compound & space group & system & measured & functional & remark & volume [Å3/atom] \\
\hline
MoNi2Al & Fm-3m & - & - & PBEsol & - & 12.5 \\
magnesiochromite (MgCr$_2$O$_4$) & - & uniaxially strained by -0.8% along [111] & unstrained MgCr2O4 (Fd-3m): volume 10.32 Å³/atom (293 K, diffraction) & PET-OMat-S (machine-learned potential) & not the ground state & 10.9 \\
Fe$_3$RhN & Pm$\bar{3}$m & - & - & r²SCAN & doubtful & 11.3 \\
WMoS$_2$Se$_2$ & P$\bar{6}$m2 & - & - & GFN1-xTB (tight binding) & - & 18.2 \\
BaHfAl4 & F-43m & +1% biaxial strain in the (111) plane & - & MACE-MPA-0 (machine-learned potential) & - & 21.0 \\
BaAl$_4$ & I4/mmm & - & - & optB86b-vdW & - & 23.5 \\
Ag2Li3F5 & I4/mmm & - & - & LDA & - & 9.9 \\
Ba$_3$Sr$_3$Sn$_2$S$_2$ & P$\bar{4}$m2 & - & - & PBEsol & - & 38.4 \\
TiBr$_2$ & Fm$\bar{3}$m & - & - & SevenNet-l3i5 (machine-learned potential) & - & 25.6 \\
PbSnSSe & P4/mmm & uniaxially strained by +2% along [110] & - & LAK & - & 29.2 \\
CuBr-IV & - & - & CuBr (F-43m): volume 23.09 Å³/atom (diffraction) & optB88-vdW & - & 22.2 \\
Mn6AgZnN2 & P4/mmm & - & - & LDA & - & 10.5 \\
BaPbTi$_2$O$_6$ & P4/mmm & - & - & WC & - & 12.3 \\
TaMnRhAl & F-43m & - & - & PBEsol & - & 13.7 \\
fluorite-type SrCl$_2$ & Fm$\bar{3}$m & - & volume 28.23 Å³/atom (diffraction) & PBEsol & - & 27.6 \\
SnWS$_2$Se$_2$ & P2/m & - & - & rev-vdW-DF2 & - & 22.5 \\
Pd$_5$TlAs & P4/mmm & uniaxially strained by +1% along [100] & - & PBEsol & - & 16.2 \\
6H-SiC & P6$_3$mc & uniaxially strained by -0.5% along [11$\bar{2}$0] & unstrained SiC (6-layer polytype, P63mc): volume 10.36 Å³/atom (diffraction) & GFN1-xTB (tight binding) & - & 11.3 \\
ScInAl4N6 & Cm & +1.5% biaxial strain in the (001) plane & - & PBE & - & 12.2 \\
Tl$_2$AgTiF$_6$ & Fm$\bar{3}$m & biaxial ε$_∥$ = +1.5%, (001) plane & - & PBE & - & 18.9 \\
CoNi$_3$ & Cmmm & biaxial ε$_∥$ = -2%, (001) plane & - & MACE-MPA-0 (machine-learned potential) & - & 10.7 \\
Ru$_4$Pt$_2$NiAl$_7$ & P4mm & pressurized to 8 GPa & - & PET-OMat-S (machine-learned potential) & - & 13.1 \\
GeSnO4 & F-43m & - & - & PBE & - & 25.2 \\
TiMo3N4 & P-6m2 & - & - & MACE-MPA-0 (machine-learned potential) & - & 9.9 \\
Cu$_6$SnGe & Pmm2 & - & - & PBEsol & - & 13.0 \\
B$_3$AlP$_4$ & P$\bar{4}$m2 & - & - & MACE-MPA-0 (machine-learned potential) & - & 13.4 \\
AuCu3-type ScIn$_3$ & - & - & volume 22.18 Å³/atom (diffraction) & PBEsol & - & 22.0 \\
Cu4NCl & P-43m & - & - & SevenNet-l3i5 (machine-learned potential) & - & 16.4 \\
InAlAsSb & P3m1 & - & - & PW91 & - & 30.2 \\
TiWO$_5$ & I4mm & - & - & PBEsol & - & 17.3 \\
Ru$_3$Co$_3$Ni & R3m & uniaxially strained by -1.5% along [0001] & - & MACE-MPA-0 (machine-learned potential) & - & 12.4 \\
SnGe$_7$ & Pmm2 & - & - & MACE-MPA-0 (machine-learned potential) & - & 24.8 \\